Computed values

tetragonal In₂Al₃Sb₅ (I4̄m2), P_Sb (site 2 of 3), 1 in 15 / B1WC / computed widest gap in the density of states around E_F: 1.278 eV / computed energy gap between occupied and unoccupied states: 1.278 eV
(100)-oriented orthorhombic SrCuO₂ surface, 3.6 Å film / HSE06 hybrid DFT (remark: doubtful: it includes the strain energy of another functional's geometry) / surface formation energy: 0.74 J/m2
(101)-oriented tetragonal indium antimonide surface (P4₂/mnm), 12.0 Å film / DFT-LDA / ionization energy: 4.85 eV; vs lab value: InSb (F-43m): ionisation energy 4.77 eV
(110)-oriented orthorhombic Au₃In₃Sn₂ surface (Pmm2), 4.8 Å film / WC / computed bandgap: 0.00 eV
Rb2AgPS4 (P-1), (001) surface, 10.1 Å film / DFT (PBEsol) / surface formation energy: 0.15 J/m2
cubic ScTaRuIr (F4̄3m), V_Sc×, 32-atom cell, from the pure elements / optB88-vdW (remark: doubtful: it includes the strain energy of another functional's geometry) / ΔE_f: 2.02 eV
orthorhombic magnesium germanium nitride (Pna2₁), Si_N (site 2 of 2), 1 in 16 / optB88-vdW (remark: doubtful) / computed widest gap in the density of states around E_F: 0.962 eV; vs lab value: MgGeN2 (Pna21): band gap 4.28 eV (film, optical transmittance)
orthorhombic Ti₂CoPdGe₂ (Amm2), Cu_Co (next to 4 Ge, 2 Pd and 6 Ti), 1 in 6 / r2SCAN meta-GGA / electronic density of states near the Fermi level (within about 0.4 eV): 0.571 states/eV per atom / degree of spin polarisation around E_F: 0.85 % / total magnetic moment per cell: 7.297 Bohr magnetons / largest single-site spin moment (m_max): 1.466 Bohr magnetons
NbAu2Ag (Cm), neutral Nb vacancy, 36-atom cell, from the pure elements / HSE06 hybrid DFT (remark: doubtful: it includes the strain energy of another functional's geometry) / ΔE_f: 1.49 eV
orthorhombic CaMg₃F₈ (Immm) / DFT (PBEsol) / Debye temperature from elastic wave velocities: 511.1 K
tetragonal Ba₄Rh₂AgAuN₂ (I4/mmm) / DFT (PBEsol) / electronic density of states near the Fermi level (within about 0.4 eV): 0.392 states/eV per atom / isotropic shear modulus μ (Hill approximation): 29.99 GPa / Young's modulus E in the Hill approximation: 78.11 GPa / maximum phonon frequency at Γ (simulation cell): 787.5 cm-1 / E_mix (ref. Ba₂RhAgN and Ba₂RhAuN, both P4/mmm): -0.279 meV per atom / ν_VRH: 0.302
(110)-oriented tetragonal ruthenium monoboride surface (I4₁md), 5.0 Å film / HSE06 hybrid DFT (remark: doubtful: it includes the strain energy of another functional's geometry) / surface formation energy: 3.43 J/m2